{"formula": "Ag6GeO4I2", "sg": "R3, no. 146", "xc": "DFT-r2SCAN", "mass density [g/cm^3]": 6.58, "atomization energy per atom [eV per atom]": 3.20}
{"formula": "EuAuSi", "sg": "P63/mmc, no. 194", "xc": "DFT-r2SCAN", "maximum on-site magnetic moment [μB]": 6.77, "saturation magnetisation μ_0M_s [T]": 0.00, "modulus of the electron spin polarization P(EF) [%]": 0.0, "E(lowest non-FM order) − E(FM) [meV per magnetic atom]": -5}
{"formula": "osarsite (OsAsS)", "sg": "P21/c", "xc": "DFT-r2SCAN", "ΔHf [eV per atom]": -0.35}
{"formula": "Ga9Pb2Bi9", "sg": "R3m", "xc": "DFT-r2SCAN", "ΔHf [eV per atom]": 0.01}
{"formula": "Ba2ScPaO6", "sg": "Fm-3m, no. 225", "case": "species: Pa2O5, start: crystal", "xc": "DFT-r2SCAN", "energy to give off solid Pa2O5 [eV per formula unit of Pa₂O₅]": 3.86, "first-step weight loss due to Pa2O5 release [%]": 41.9}
{"formula": "NaAl3P2Se2", "sg": "P-4m2, no. 115", "case": "temperature: 300, doping: 20", "xc": "scattering in proportion to the density of states in r2SCAN with spin-orbit coupling", "S (n-type, 10²⁰ cm⁻³, 300 K, τ ∝ 1/DOS) [uV/K]": -58, "Seebeck coefficient α at 300 K for 10²⁰ cm⁻³ hole doping with relaxation time τ ∝ 1/DOS [uV/K]": 365}
{"formula": "CuBeP", "sg": "P4/nmm", "xc": "HSEsol", "total magnetic moment per atom [μ_B/atom]": 0.00}
{"formula": "RbPt2Te3", "sg": "R-3m, no. 166", "xc": "DFT-HSE06", "calculated minimum direct band gap [eV]": 0.99}
{"formula": "Dion–Jacobson layered perovskite CsBa2Nb3O10", "xc": "DFT-HSE06", "calculated minimum direct band gap [eV]": 3.29, "mass density [g/cm^3]": 5.65, "formation energy ΔEcp relative to the most competing phases [meV per atom]": -9}
{"formula": "KRuO3", "sg": "Pm-3m, no. 221", "case": "double counting: following, kelvin: 600", "xc": "PBEsol+DMFT at 600 K", "DMFT magnetic-ion character of the band-edge states (lesser of the two edge values, 0 if there is no gap or a broad band defines it) [%]": 0.0}
{"formula": "IrInSb", "sg": "F-43m, no. 216", "xc": "DFT-r2SCAN", "modulus of rigidity (G) [GPa]": 32, "Young's modulus (Y) [GPa]": 89}
{"formula": "Sc3SnB", "sg": "Pm-3m", "xc": "DFT-r2SCAN", "total magnetic moment per atom [μ_B/atom]": 0.00}
{"formula": "Ca2MnSnO6", "sg": "P21/c, no. 14", "xc": "r2SCAN+U", "calculated minimum direct band gap [eV]": 2.00}
{"formula": "half-Heusler TaCoSn", "xc": "DFT-HSE06", "calculated VBM–CBM gap [eV]": 1.53}
{"formula": "Pt2GaI7", "sg": "I41", "case": "compare: mixture", "xc": "DFT-PBE", "V_atom (PBE) [Å³ per atom]": 43.36, "ΔEf (PBE) [eV per atom]": -0.243}
{"formula": "NbI3", "sg": "Pmmn", "case": "no spin", "xc": "r2SCAN+D4", "ΔHf [eV per atom]": -0.59}
{"formula": "MgTi2VO6", "sg": "R3, no. 146", "xc": "DFT-PBE", "total magnetic moment per atom [μ_B/atom]": 0.00}
{"formula": "Sr2ThF8", "sg": "I4/mmm", "case": "no spin", "xc": "r2SCAN+rVV10", "modulus of rigidity (G) [GPa]": 23, "Young's modulus (Y) [GPa]": 59}
{"formula": "RbTe", "sg": "P-62m, no. 189", "xc": "DFT-r2SCAN", "total magnetic moment per atom [μ_B/atom]": 0.00}
{"formula": "Li3Sc3Te2O12", "sg": "R3, no. 146", "xc": "DFT-HSE06", "calculated minimum direct band gap [eV]": 4.99}
{"formula": "PbMg2F6", "sg": "P4/mmm, no. 123", "xc": "DFT-HSE06", "total magnetic moment per atom [μ_B/atom]": 0.00}
{"formula": "MnSnO4", "sg": "P2/c, no. 13", "xc": "PBE+U", "remark": "the magnetic order is undecided", "total magnetic moment per atom [μ_B/atom]": 0.50}
{"formula": "LaMn2C2", "sg": "I4/mmm", "xc": "DFT-r2SCAN", "mass density [g/cm^3]": 6.98, "atomization energy per atom [eV per atom]": 5.31, "DOS(EF) [per eV per atom]": 0.472}
{"formula": "TlAuS", "sg": "Pnma, no. 62", "xc": "r2SCAN+rVV10", "modulus of rigidity (G) [GPa]": 4.8, "Young's modulus (Y) [GPa]": 13.8}
{"formula": "MgGaSbTe", "sg": "R3m", "xc": "r2SCAN+rVV10", "volume per atom [Å³ per atom]": 30.8}
{"formula": "Co2VO4(AsO4)", "sg": "Amm2", "xc": "r2SCAN+U", "ΔHf [eV per atom]": -1.54}
{"formula": "H2S3Cl3F3", "sg": "P1, no. 1", "xc": "r2SCAN+rVV10", "calculated VBM–CBM gap [eV]": 2.40}
{"formula": "Ca4CoO5", "sg": "R-3m, no. 166", "xc": "r2SCAN+U+rVV10", "calculated minimum direct band gap [eV]": 3.28}
{"formula": "orthorhombic MgGeN2", "sg": "Pna21", "xc": "AFQMC on the volume (against r2SCAN)", "auxiliary-field quantum Monte Carlo correction to the volume [%]": 0.7}
{"formula": "CuVBr4", "sg": "Cmcm", "xc": "r2SCAN+U+rVV10", "ΔHf [eV per atom]": -0.78}
{"formula": "ZrNiRu2B2", "sg": "Cmmm, no. 65", "xc": "DFT-r2SCAN", "formation energy ΔEcp relative to the most competing phases [meV per atom]": -11, "DOS(EF) [per eV per atom]": 0.43}
{"formula": "cobalt orthotellurate", "sg": "R3, no. 146", "xc": "r2SCAN+U", "remark": "the magnetic order is undecided", "maximum on-site magnetic moment [μB]": 2.59, "saturation magnetisation μ_0M_s [T]": 0.00, "E(lowest non-FM order) − E(FM) [meV per magnetic atom]": -11, "expt.": "ordered moment 2.87 μB (for Co, 1.5 K, neutron powder diffraction)"}